Calculated properties

Ti6CO2 in P-31m was studied in PBEsol, where its computed band gap E_g equals 0.0 eV.
Ca10Si3O12(SO4)3F2 in P-6 was studied in r²SCAN for the defects, against the other code's G0W0 band edges, where its Fermi-level limit for hole doping measured upward from the one-shot GW valence band top equals 2.77 eV and its n-type doping limit below the G0W0 CBM equals 3.55 eV.
The (110) surface plane of Ti5Si4 in P4_12_12 was studied in RPBE, where its oxygen adsorption energy calculated with the RPBE functional equals -2.53 eV.
MoSi15F64 in P-43m was studied in rev-vdW-DF2, where its formation enthalpy equals -3.1 eV/atom.
Within r²SCAN+rVV10, the (111) surface of FeAl3 in P42/mnm (no spin) (remark: may be polar) is found to have a surface energy of 2.0 J/m².
MgAl2S4 in Fd-3m was studied in HSE06, where its computed E_g (direct) equals 3.53 eV. Experimentally, MgAl2S4 (Pnma) has a band gap of 4.33 eV (single crystal, 13 K, optical absorption).
12R-Ba4ZrRu3O12 was studied in r2SCAN, where its volume equals 14 A^3/atom.
Within r2SCAN, the (111) surface of Sr8InAl11O24Se2 in P-4 (remark: may be polar) is found to have a surface energy of 1.3 J/m².
Within r2SCAN, the (010) surface plane of NdMgNi4H4 in Pmn2_1 is found to have a surface energy of 1.2 J/m².
Within r²SCAN, harmonic, FeSi-type RuSi in P213 is found to have a lowest zone-centre optical mode frequency calculated with r2SCAN (negative if imaginary) of 166 cm^-1, an ω_max(Γ) (r2SCAN, no LO-TO splitting) of 446 cm^-1, a lowest r2SCAN phonon frequency at zone-boundary points q = G/2 (negative if imaginary) of 119 cm^-1, a largest imaginary phonon frequency (r2SCAN, given as negative, 0 if none) of 0 cm^-1, a highest phonon frequency calculated with r2SCAN of 481 cm^-1 and an average phonon frequency (r2SCAN) of 271 cm^-1.
The (21-30) surface of ZrNbGa in P63/mmc was studied in r²SCAN+rVV10, where its electron work function equals 4.2 eV.
Within r²SCAN+rVV10, a neutral thallium vacancy in TlEr3Te2 in C2/m (remark: 4f moments left out) is found to have a ΔM_tot per vacancy of 0.00 Bohr magnetons.
Mn2Fe3Al4 in C2/m was studied in r2SCAN (remark: the magnetic order is undecided), where its net spin moment equals 1.0 μB/atom.
Within r2SCAN, the (310) surface plane of Sr23Hf4RuO32 in Cmmm is found to have a surface energy of 1.0 J/m².
Bi4MnSi5O18 in Pm was studied in HSE06 (remark: the magnetic order is undecided), where its highest magnetic moment on any atom equals 2.32 Bohr magnetons, its μ_0M equals 0.09 T and its ferromagnetic stabilization energy relative to the lowest competing magnetic order equals 0.0 meV per magnetic atom.
Within r²SCAN+U+rVV10, Ca2VO3 in P-3m1 is found to have a highest magnetic moment on any atom of 2.21 Bohr magnetons, a μ_0M of 0.00 T and a ferromagnetic stabilization energy relative to the lowest competing magnetic order of -107 meV per magnetic atom.